* Al3AsSb2 [P3m1], under biaxial strain of +3% in the (11-20) plane, other dimensions fixed: PBE0 (remark: doubtful: it includes the strain energy of another functional's geometry) total energy per atom referenced to zero strain 32.88 meV atom⁻¹
* ordered NiSi0.25Ge0.75 [R3]: PBE crystallographic density D_x 7.769 g/cm³, average nearest-neighbour interatomic distance 2.410 Å, lattice constant a 6.668 Å, lattice constant c 8.007 Å, average distance from the Ni site to its 13 nearest neighbors 2.681 Å
* rutile vanadium(IV) oxide [P4_2/mnm]: r2SCAN (remark: doubtful: it includes the strain energy of another functional's geometry) ΔE_f -2.63 eV/atom; vs experiment: formation enthalpy -713 kJ/mol (tetragonal)
* niobia [Pmmn]: AM05 electron effective mass m* 0.59 m_0; vs experiment: Nb2O5 (phase not stated): electron mass 3 m_e (density-of-states)
* MnNi2Cl6, sheet: HSE06 largest atomic spin magnetic moment 4.538 μ_B
* SnGeSi [P3m1], -1% uniaxial strain along [11-20]: GFN1-xTB (tight binding) mean atomic volume 26.1 A^3/atom
* ordered Sn0.5Si0.5O2 [Pc], -2% isotropic strain within the (001) plane: PBEsol mean atomic volume 14.7 A^3/atom
* MoSSe [P-6m2], under biaxial strain of -2.4% in the (0001) plane, other dimensions fixed: HSE06@PBE calculated band gap 1.21 eV; vs experiment: MoSSe (P3m1): optical gap 1.78 eV (film, 1 layer, 0 K, photoluminescence of the neutral exciton)
* B1 niobium(IV) carbide: PW91 calculated band gap 0.00 eV; vs experiment: band gap 0 eV (NaCl type, a metal, no gap)
* indium(II) telluride-I, -2.25% axial strain in the [110] direction: vdW-DF-C09 mean atomic volume 31.2 A^3/atom; vs experiment: unstrained InTe (Fm-3m): volume 29.22 Å³/atom (diffraction)
* gold [Fm-3m]: PBE mean atomic volume 17.9 A^3/atom; vs experiment: volume 16.88 Å³/atom (293 K, diffraction)
* cubic indium(III) phosphide [F-43m], +0.5% isotropic strain within the (001) plane: MACE-MPA-0 (machine-learned potential) mean atomic volume 26.8 A^3/atom; vs experiment: unstrained InP (F-43m): volume 25.41 Å³/atom (diffraction)
* Sr2SnTiO6 [Pmm2]: HSEsol calculated band gap 3.67 eV
* AsHLi4 [I4_1/a]: LDA electron effective mass m* 0.30 m_0
* AgF6V [P4_2nm]: PBE+U calculated band gap on the k-point mesh, which may exceed the true gap (0 if below 0.1 eV) 1.33 eV
* HfNb3N4 [Pm-3m]: PET-OMAD-S (machine-learned potential) G_VRH 158.3 GPa, modulus of elasticity (Hill average) 405.7 GPa, c11 645.8 GPa, c12 140.5 GPa, c44 114.8 GPa
* Ba3Ti2SnO9 [P4/mmm]: PBEsol ΔE_f -2.91 eV/atom
* Ge2NbSi4Ta2 [C2]: PBE average distance from the Nb site to its 14 nearest neighbors 2.901 Å
* AlNbC2 [P63mc], on the lattice of AlVC2: optB88-vdW calculated band gap 0.28 eV
* ordered Mg0.5Zn0.5O [C2]: rigid-ion Morse (force field) mean atomic volume 11.9 A^3/atom
* ordered Ga0.875Al0.125N [Cm], -1.5% axial strain in the [010] direction: MACE-MPA-0+D3(BJ) (machine-learned potential) mean atomic volume 11.2 A^3/atom
* ordered W0.5Mo0.5Se2 [P-6m2], +1% isotropic strain within the (0001) plane: r2SCAN electron effective mass m* 0.53 m_0
* Na2OS [P31m]: PBE+D3(BJ) calculated smallest valence-to-conduction band gap at the same k-point 1.552 eV
* CdEuPdZn [F-43m]: PBEsol total magnetic moment per atom 1.73 Bohr magnetons per atom
* B2NP [Cm]: GFN1-xTB (tight binding) hole effective mass (harmonic mean over directions) 0.401 m_0, G_VRH 151.7 GPa, modulus of elasticity (Hill average) 367.6 GPa, highest zone-center phonon frequency of the computed cell 995.0 cm-1, ΔE vs. R3m order -31.70 meV atom⁻¹
* Ba2Hf3O9Pb [P4/mmm], under biaxial strain of +1.5% in the (110) plane, other dimensions fixed: PET-OMat-S (machine-learned potential) total energy per atom referenced to zero strain 7.688 meV atom⁻¹, mean biaxial stress (tension positive) 5.380 GPa
* NbSi4Ti [Amm2], -4.5% isotropic strain within the (001) plane: PBE density of electronic states g(E) within roughly 0.2 eV on either side of the Fermi level 0.479 states/eV per atom, total energy per atom referenced to zero strain 71.28 meV atom⁻¹, mean biaxial stress (tension positive) -17.62 GPa
* N2SnTi4Zn [P-6m2]: PET-OMAD-S (machine-learned potential) G_VRH 78.86 GPa, modulus of elasticity (Hill average) 199.3 GPa, c11 247.9 GPa, c12 97.05 GPa, c13 84.28 GPa, c33 237.2 GPa
* Cs3AgO [P63/mmc]: PBEsol bulk modulus K 8 GPa
* ordered Hf0.5Ti0.5Si2 [Amm2]: PBE lattice constant a 3.616 Å, unit cell dimension b 3.612 Å, lattice constant c 14.13 Å, crystallographic density D_x 6.093 g/cm³, average nearest-neighbour interatomic distance 2.537 Å, shortest Si nearest-neighbour distance 2.408 Å
* Mo6NiSe8 [R-3]: LDA total magnetic moment per atom 0.00 Bohr magnetons per atom
* tantalum(IV) oxide [Fm-3m], under 6 GPa: PBE density of electronic states g(E) within roughly 0.2 eV on either side of the Fermi level 1.393 states/eV per atom, average electron speed at the Fermi level 1.842 10⁵ m/s